[rev-vdW-DF2] Zr2InC MAX phase in P63/mmc: mean atomic volume = 18.2 A^3/atom
[hybrid DFT (HSE06)] K4Nb6O17 in Pna21: mean atomic volume = 15.7 A^3/atom; vs expt.: volume 15.55 Å³/atom (diffraction)
[AM05] SrGa2S4 in Fddd: mean atomic volume = 23.4 A^3/atom
[rVV10] SrFe12O19 in P63/mmc: mean atomic volume = 9.9 A^3/atom; vs expt.: volume 10.39 Å³/atom (diffraction)
[revTPSS] monazite-type SrSeO4: mean atomic volume = 14.8 A^3/atom; vs expt.: volume 14.52 Å³/atom (diffraction)
[BEEF-vdW] orthorhombic perovskite AgNbO3 in Pbcm: mean atomic volume = 12.9 A^3/atom; vs expt.: volume 12.15 Å³/atom (292 K, diffraction)
[DFT (r2SCAN)] CdI2-type MnI2: mean atomic volume = 35.5 A^3/atom
[DFT (PBEsol)] Fe2(SeO3)3 in P63/m: mean atomic volume = 14.2 A^3/atom; vs expt.: volume 14.04 Å³/atom (293 K, diffraction)